First-principles data

According to PET-OMAD-S (machine-learned potential), ZrTiPd2Si4 (Pm) (+2% biaxial strain in the (100) plane, other dimensions held) has a ΔE vs. the undeformed cell of 11.06 meV/atom and an average of the two in-plane principal stresses (tension taken as positive) of 5.437 GPa.
According to PET-OMat-S (machine-learned potential), monoclinic AuSi2Sb2 (C2/c) (remark: doubtful: it relaxed to a cell whose proportions differ from the given one's by over 8%) has a volume per atom of 24 Å³/atom.
According to MACE-MPA-0 (machine-learned potential), monoclinic GeBiSbTe4 (C2/m) ((001) biaxial strain, ε = -1.6%) has a ΔE vs. the undeformed cell of 2.578 meV/atom and an average of the two in-plane principal stresses (tension taken as positive) of -0.825 GPa.
In experiments on Cs2NaInCl6 (Fm-3m), the optical gap is 4.9 eV (powder, UV-vis absorption). At the GGA-PBE level, elpasolite cesium sodium indium chloride shows a calculated band-gap energy of 2.8 eV.
At the SCAN level, YAlO3 (R32) shows a lowest zone-center optical phonon frequency (negative if imaginary) of 129.3 1/cm.
At the r²SCAN level, B2 AuZn (Pm-3m) (remark: without LO-TO splitting) shows a highest-frequency Γ mode without LO–TO splitting of 136 1/cm.
At the PBE+D3(BJ) level, monoclinic BiVS4 (P2/m) (under uniaxial strain of -0.75% in the [010] direction) shows a volume per atom of 20 Å³/atom.
According to GGA-PBE, In2Ga5As7 (R3m) (-1% biaxial strain in the (0001) plane) has an out-of-plane strain normal to (0001) of 0.492 %.
At the r²SCAN+rVV10 level, tetragonal Pb2HfSnO6 (P4/mmm) (remark: doubtful: it includes the strain energy of another functional's geometry) shows a ΔEf of -2.3 eV per atom.
As measured, Ni (Fm-3m) has a saturation moment per atom of 0.606 μB (extrapolated to 0 K). According to WC, tetragonal Ni (nickel) (I4/mmm) has a magnetic moment per atom of 0.6 μ_B/atom.
According to GGA-PBEsol, hexagonal Fe4S2TeSe (P-6m2) has a calculated density of 7.598 g/cm3 and an average distance from each atom to its closest neighbor of 2.327 angstrom.
According to GGA-PBE, orthorhombic CoPt3Si8 (Cmmm) (constrained to the CoNi3Si8 lattice) has an average distance from each atom to its closest neighbor of 2.272 angstrom and a mean bond length between the Pt site and its 8 nearest neighbours of 2.377 angstrom.
According to MACE-MPA-0 (machine-learned potential), γ-germanium(IV) nitride (Fd-3m) has a ΔE relative to P63/m of 130.3 meV/atom.
According to PBE+D3(BJ), orthorhombic ScB3N4 (Pmm2) (constrained to the AlB3N4 lattice) has a density of states within about 0.2 eV of the Fermi energy of 0.230 states/eV per atom.
At the mBJ level, MgZnTi2O6 (R3) shows a calculated band-gap energy of 3.8 eV.
According to PET-MAD-S 1.6 (machine-learned potential), cubic Cu6CdCl8 (Fm-3m) has a ΔEf of -0.6 eV per atom.
At the GGA-PBE level, tetragonal CaRuO2Se (P4/mmm) (15 GPa) shows a density of states within about 0.2 eV of the Fermi energy of 0.511 states/eV per atom and a spin polarization near EF of 11.72 %.
At the WC level, orthorhombic Ba2SrTi3O9 (Cmmm) (20 GPa) shows a volume per atom of 11 Å³/atom.
At the GGA-PBE level, LiTl2InF6 (Fm-3m) (+1% uniaxial strain along [001]) shows a volume per atom of 16 Å³/atom.
According to PBE+D3(BJ), hexagonal FeTaP2I2 (P-6m2) ((0001) biaxial strain, ε = -1.6%) has an out-of-plane strain normal to (0001) of 0.178 %.
In the lab, unstrained NbCo2 (MgCu2 type, Fd-3m) shows a band gap of 0 eV (a metal, no gap). At the GGA-PBE level, C15 NbCo2 (Fd-3m) ((110) biaxial strain, ε = -2.25%) shows a calculated band-gap energy of 0.0 eV.
As measured, unstrained CdTe (F-43m) has a highest zone-centre phonon of 141 cm⁻¹ (Raman scattering). According to GGA-PBE, cubic cadmium telluride ((110) biaxial strain, ε = +1%) (remark: without LO-TO splitting) has a highest-frequency Γ mode without LO–TO splitting of 132 1/cm.
According to GGA-PBE, monoclinic Pt3PdGe2Si2 (Pm) ((010) biaxial strain, ε = +0.75%) has a calculated band-gap energy of 0.0 eV.
At the rev-vdW-DF2 level, Hf3Se4Te2 (P-3m1) shows a ΔEf of -1.2 eV per atom.